Within HSE06, Ga5P4As (Cm) is found to have a theoretical band gap of 2.02 eV. Measurements on GaP0.8As0.2 (alloy, F-43m) find a band gap of 2.06 eV (polycrystal, indirect, photovoltaic and luminescence).
Within r2SCAN+D3(BJ), InTeI (P21/c) is found to have an average volume per atom of 36.5 Å³ per atom. As measured, it has a volume of 38.96 Å³/atom (diffraction).
Substitutional Ni on the Si site (next to 4 Pd and 4 Pt) in ordered PtPdGe0.5Si0.5 (No. 8) (1 of 6 replaced) was studied in r2SCAN (remark: doubtful: it includes the strain energy of another functional's geometry), where its substitution energy E_sub equals 2.31 eV.
The (11-20) surface of NaLaOSe (R3m) (6.0 Å film) was studied in PBE, where its theoretical Eg (direct) equals 1.769 eV.
Hf2ZrS4Se2 (Cm) was studied in PET-OMat-S+D3(BJ) (machine-learned potential), where its bulk elastic modulus equals 38 GPa.
B substituting for N (next to 6 Nb) in TaNb3N4 (P-6m2) (1 in 16) was studied in PBEsol, where its substitution energy E_sub equals 3.12 eV.
Within PBE+D3(BJ), Sb7AsS12 (No. 6) is found to have a mass density of 4.704 g/cm³, a mean nearest-neighbor separation of 2.514 Å, a lattice parameter a of 10.94 Å, a b of 3.805 Å, a lattice parameter c of 11.13 Å and a lattice parameter β (conventional cell) of 90.33 deg.
Within PBE, a L12 FeNi3(111) slab (4.1 Å slab) (remark: doubtful) is found to have a DOS spin polarization near EF of -72.44 %.
Within PBE0@PBE, the (100) surface of HfMoO5 (Pmn21) (5.7 Å film) is found to have an electron affinity (EA) of 3.57 eV.
A neutral As-on-In antisite defect in zincblende InAs (No. 216) (In-rich case, periodic cell with 32 atoms) was studied in TPSS (remark: doubtful: it includes the strain energy of another functional's geometry), where its formation energy equals 2.04 eV.
Within r2SCAN+rVV10, CdBiS2I (C2/m) (remark: doubtful: it includes the strain energy of another functional's geometry) is found to have an E_f of -0.71 eV/atom.
Within WC, a neutral Pt vacancy in PtCu4 (R-3m) (35-atom cell) is found to have an electronic density of states near the Fermi level (within about 0.4 eV) of 0.347 states/eV per atom.
Within LDA, ordered Cd0.5Zn0.5Mo0.5W0.5O4 (No. 3) is found to have an average electron effective mass of 1.84 m₀.
tantalum titanium niobium boride (Ta2TiNbB4) (No. 10) was studied in PET-OMat-S (machine-learned potential), where its average volume per atom equals 12.0 Å³ per atom.
Within LDA, an intermetallic NiCu3(010) slab (No. 12) (6.3 Å slab) (remark: doubtful: it includes the strain energy of another functional's geometry) is found to have a surface energy γ of 2.31 J/m^2.
Within PBE, a neutral Ta-on-Co antisite defect in ordered Ta0.5Nb0.5Co2 (No. 216) (24-atom cell, μi = μi(pure element)) is found to have a formation energy of 0.62 eV.
Within PBEsol, the (010) surface of Ge3Sn (P21/m) (6.2 Å film, hydrogen-capped) is found to have an electron affinity (EA) of 3.29 eV.
a PbGe2C(11-20) slab (No. 187) (9.8 Å slab) was studied in LDA, where its theoretical band gap equals 0.00 eV.
Neutral interstitial P in ordered In0.5Ga0.5P (No. 156) (36 atoms per supercell) was studied in PBE (remark: doubtful: the moment doesn't fit the electron count, so bands are partly filled on this k-mesh), where its total magnetization of the cell equals 0.749 μB and its highest spin moment of any atom equals 0.123 μB.
a B2 FeCo(110) slab (4.0 Å slab) was studied in LDA, where its total magnetic moment per atom equals 2.27 μB per atom.
Within PBEsol+D3(BJ), ordered In0.375Ga0.25Al0.375P (No. 8) (remark: doubtful: it includes the strain energy of another functional's geometry) is found to have an E_f of -0.32 eV/atom.
Within PBE, ordered Cd0.2Zn0.8Se (No. 160) is found to have a theoretical largest spacing between adjacent energy levels near the Fermi level of 0.754 eV and a theoretical gap between the highest occupied and lowest unoccupied levels of 0.754 eV. In experiments on Cd0.2Zn0.8Se (alloy, zincblende, F-43m), the band gap is 2.37 eV (film, 300 K, spectroscopic ellipsometry).
Within r2SCAN, substitutional Mg on the Ti site in titanium boride (TiB) (No. 62) (1 of 16 replaced) is found to have a lattice parameter a of 6.120 Å, a b of 3.052 Å, a lattice parameter c of 4.563 Å, a mean distance between the dopant and its 7 nearest neighbours of 2.433 Å and a ΔV/V (per-atom volumes) of 0.571 %.
Within PBEsol, a Ca2NBr(11-20) slab (No. 166) (3.7 Å slab) is found to have a surface energy γ of 0.63 J/m^2.